DFT results

PBE+D3(BJ) gives a two-dimensional crystal of IrTe₂ (iridium ditelluride) (space group P3̄m1, trigonal) (2 layers) a mean distance to the closest neighbouring atom of 2.660 Å, a height difference Δz between the highest and lowest atoms of 8.172 Å and an average interlayer spacing of 5.346 Å.
PBEsol gives a neutral O interstitial defect (Oᵢ) in orthorhombic platinum silicide (space group Pnma, orthorhombic) (32-atom cell) a maximum host-atom displacement of 0.756 Å.
PBE gives the LiSbSe₂(010) surface (space group P2₁/m, monoclinic) (17.2 Å film) a mean distance to the closest neighbouring atom of 2.633 Å, a film thickness measured between the outermost atomic centers of 14.47 Å and a minimum atomic pair distance r_min of 2.533 Å.
PBE predicts that the neutral Mg self-interstitial (Mgᵢ) in MgSe₂Sr (space group R3̄m, rhombohedral) (under -1.5% of biaxial strain in the (0001) plane ({111} on the underlying cubic axes), 28-atom cell, from the pure elements) (remark: doubtful: it includes the strain energy of another functional's geometry) has a formation enthalpy of 4.10 eV.
PBE+D3 predicts that a neutral Te vacancy defect (VTe) (site 5 of 6) in BiSb₃Te₆ (space group P1, triclinic) (30-atom cell, from the pure elements) (remark: doubtful: it includes the strain energy of another functional's geometry) has a formation enthalpy of 1.53 eV.
PBEsol gives a (101̄0)-oriented surface of TaN (tantalum nitride) (space group P6̄2m, hexagonal) (7.5 Å film) a γ_surf of 2.99 J/m2.
PBE predicts that a (010)-oriented surface of baddeleyite (zirconia) (7.9 Å film) has an electron affinity χ of 1.65 eV. Measurements on ZrO2 (phase not stated) find an electron affinity of 2.07 eV.
PBEsol predicts that the IrSi₂Ti(001) surface (space group P2₁/m, monoclinic) (18.1 Å film) has a WF of 4.93 eV.
PBEsol predicts that the Cl₂F₂MnZn(100) surface (space group Cmmm, orthorhombic) (10.2 Å film) has a γ_surf of 0.23 J/m2.
PBE0 gives the neutral O self-interstitial (Oᵢ) in LuO₇Si₂Y (space group C2, monoclinic) (33-atom cell) a calculated largest energy gap near the Fermi level of 7.317 eV and a calculated energy gap between occupied and unoccupied states of 7.317 eV.
PBEsol predicts that CdMg₅ (space group P6̄2m, hexagonal) has a mean atomic volume of 21.6 Å3/atom.
PET-MAD-S 1.6 (machine-learned potential) gives Ti-site Al (AlTi) in 1T-titanium disulfide (1 in 9) (remark: doubtful: it includes the strain energy of another functional's geometry) a substitutional energy of 2.20 eV.
PBEsol gives a film, in (111) orientation, of CoSi₂ (cobalt disilicide) (about 9 Å thick, with Ti for the outermost Si) a N(E) within ~0.2 eV of E_F of 0.867 states/eV per atom.
PBEsol predicts that a neutral Ge vacancy defect (VGe) in α-quartz germanium dioxide (space group P3₂21, trigonal) (27-atom cell) has a total magnetic moment per cell of 4 Bohr magnetons.
LDA predicts that the LiNa₂Sn(101̄0) surface (space group P6₃/mmc, hexagonal) (13.0 Å film) (remark: doubtful: it includes the strain energy of another functional's geometry) has a γ_surf of 0.52 J/m2.
PET-OMAD-S (machine-learned potential) predicts that K₂Pb₇ (space group P3̄m1, trigonal) (remark: doubtful: it relaxed to a cell whose proportions differ from the given one's by over 8%) has a bulk modulus of 24 GPa.
PBE predicts that a neutral Hf vacancy in a sheet of Hf2ZrS6 (36-atom cell) (remark: doubtful: the moment doesn't fit the electron count, so bands are partly filled on this k-mesh) has a total magnetic moment per cell of 3 Bohr magnetons and a maximum local spin moment of 0.483 Bohr magnetons.
optB86b-vdW predicts that HgZnS2 (space group R3m) has a calculated min. direct gap of 0.335 eV.
PET-OMat-S+D3(BJ) (machine-learned potential) gives Sb-site Zn (ZnSb) (3-fold site) in SSb₂SeTe (space group R3m, rhombohedral) (1 in 14) a substitutional energy of -0.45 eV.
PW91 gives a neutral W vacancy defect (VW) (next to 1 Ge and 9 Si) in GeSi₅W₃ (space group Fmm2, orthorhombic) (27-atom cell, from the pure elements) (remark: doubtful: it includes the strain energy of another functional's geometry) a formation enthalpy of 2.81 eV.
PBE gives Sb-site Ge (GeSb) in Hf₆NiSb₂ (space group P31m, trigonal) (1 in 6) a substitutional energy of -0.17 eV.
RPBE predicts that the A-type yttrium oxide(112̄0) surface (3.6 Å film) has a calculated min. direct gap of 3.434 eV. When bulk Y2O3 (Ia-3) is measured, the band gap is 5.6 eV (approximate).
rev-vdW-DF2 gives a two-dimensional crystal of PtS₄Sn (space group C2/m, monoclinic) (1 layer) an energy of cleavage of 0.30 J/m2.
HSEsol gives a two-dimensional crystal of tetradymite-type Sb₂SeTe₂ (space group R3̄m, rhombohedral) (1 layer) a calculated min. direct gap of 1.229 eV. When bulk Sb2SeTe2 (R-3m) is measured, the band gap is 0.34 eV (296 K, optical transmission).